Computed values

## ZnAl2HfN4 [I-42m, No. 121]
HSE06 results
remark: without LO-TO splitting
highest zone-center phonon: 759 cm⁻¹

## Zr3PtGa5 [P-62m, No. 189]
PET-OMat-S (machine-learned potential) results
remark: without LO-TO splitting
highest zone-center phonon: 224 cm⁻¹

## C6N4 [P21/c], at 0.5 GPa
r2SCAN+D3(BJ) results
remark: without LO-TO splitting
highest zone-center phonon: 2336 cm⁻¹

## AgAlSe2 [P3m1, No. 156], +1.5% uniaxial strain along [1-100]
r²SCAN results
remark: without LO-TO splitting
highest zone-center phonon: 359 cm⁻¹

## AgC2N3 [Pnma, No. 62], +1% biaxial strain in the (001) plane
r²SCAN results
remark: without LO-TO splitting
highest zone-center phonon: 2352 cm⁻¹

## BTe [R-3m, No. 166]
rVV10 results
remark: without LO-TO splitting
highest zone-center phonon: 974 cm⁻¹

## Ru2TiMoSi4 [Pm, No. 6]
PBEsol results
remark: without LO-TO splitting
highest zone-center phonon: 481 cm⁻¹

## ordered In0.75Ga0.25Se0.5S0.5 [R3m, No. 160], -1.5% uniaxial strain along [11-20]
PET-OMat-S+D3(BJ) (machine-learned potential) results
remark: without LO-TO splitting
highest zone-center phonon: 289 cm⁻¹

## ordered In0.5Ga0.25Al0.25P [P3m1, No. 156], at 8 GPa
PBEsol+SOC results
remark: without LO-TO splitting
highest zone-center phonon: 480 cm⁻¹

## Cu2ZnGeS3Te [Cm, No. 8], +3% shear strain between [001] and [010]
HSE06 results
remark: without LO-TO splitting
highest zone-center phonon: 369 cm⁻¹

## CoPtNiAl3 [P4mm]
PBEsol results
remark: without LO-TO splitting
highest zone-center phonon: 367 cm⁻¹

## Zn4SSe3 [P3m1], -1.5% biaxial strain in the (0001) plane
r²SCAN results
remark: without LO-TO splitting
highest zone-center phonon: 320 cm⁻¹

## Hf4CuZnN2 [P-6m2, No. 187]
PET-MAD-S 1.6 (machine-learned potential) results
remark: without LO-TO splitting
highest zone-center phonon: 508 cm⁻¹

## Pd3FeZn2 [P4/mmm, No. 123]
HSEsol results
remark: doubtful: the run may have ended in a false, metastable or unconverged electronic or spin state; without LO-TO splitting
highest zone-center phonon: 233 cm⁻¹

## NiAs-type PtSn [P63/mmc], +1.6% biaxial strain in the (11-20) plane, other dimensions held
PBEsol results
remark: without LO-TO splitting
highest zone-center phonon: 172 cm⁻¹

## WTi4 [C2/m, No. 12]
PET-OMAD-S (machine-learned potential) results
remark: without LO-TO splitting
highest zone-center phonon: 230 cm⁻¹

## Ti3Mo2Pt [P4/mmm, No. 123], at 4 GPa
PET-OMat-S (machine-learned potential) results
remark: without LO-TO splitting
highest zone-center phonon: 284 cm⁻¹

## TaZrN [P4/nmm]
PET-OMAD-S (machine-learned potential) results
remark: without LO-TO splitting
highest zone-center phonon: 508 cm⁻¹

## Pd2SiGe2 [Cm, No. 8]
PBEsol results
remark: without LO-TO splitting
highest zone-center phonon: 376 cm⁻¹

## Ba2Sr2P2O [I4/mmm, No. 139], +1% biaxial strain in the (001) plane
r²SCAN results
remark: without LO-TO splitting
highest zone-center phonon: 322 cm⁻¹

## MgLuNO [Pmma]
MACE-MPA-0 (machine-learned potential) results
remark: without LO-TO splitting
highest zone-center phonon: 524 cm⁻¹

## BeHg3S2Te2 [R3m]
PBEsol results
remark: without LO-TO splitting
highest zone-center phonon: 577 cm⁻¹

## Ga4B2As3Sb3 [P3m1, No. 156], +1% biaxial strain in the (0001) plane
N12 results
remark: without LO-TO splitting
highest zone-center phonon: 631 cm⁻¹

## VPd [Pmma, No. 51]
r²SCAN results
remark: without LO-TO splitting
highest zone-center phonon: 237 cm⁻¹

## CdO [I4/m, No. 87], +3.6% uniaxial strain along [100]
PET-OMAD-S (machine-learned potential) results
remark: without LO-TO splitting
highest zone-center phonon: 524 cm⁻¹
expt.: unstrained CdO (rocksalt, Fm-3m): highest zone-centre phonon 262 cm⁻¹ (infrared measurements)

## AgGaCl3Br [P1, No. 1], -2% uniaxial strain along [100]
HISS results
remark: without LO-TO splitting
highest zone-center phonon: 374 cm⁻¹

## HfTiMoPt [P4mm, No. 99]
r²SCAN results
remark: without LO-TO splitting
highest zone-center phonon: 281 cm⁻¹

## skutterudite IrSb3, -1.6% biaxial strain in the (111) plane
PBEsol results
remark: without LO-TO splitting
highest zone-center phonon: 223 cm⁻¹

## CaGeF6 [R-3, No. 148]
PET-MAD-S 1.6 (machine-learned potential) results
remark: without LO-TO splitting
highest zone-center phonon: 637 cm⁻¹

## ZrFeRhGa [F-43m], at 6 GPa
PET-OMAD-S (machine-learned potential) results
remark: without LO-TO splitting
highest zone-center phonon: 237 cm⁻¹

## PbHg3ZnS5 [R3m, No. 160]
r²SCAN results
remark: without LO-TO splitting
highest zone-center phonon: 319 cm⁻¹

## BeO [Pm-3n, No. 223], at 15 GPa
Tersoff (force field) results
remark: without LO-TO splitting
highest zone-center phonon: 1313 cm⁻¹
expt.: BeO (bromellite, P63mc) at ambient pressure: highest zone-centre phonon 1097 cm⁻¹ (Raman)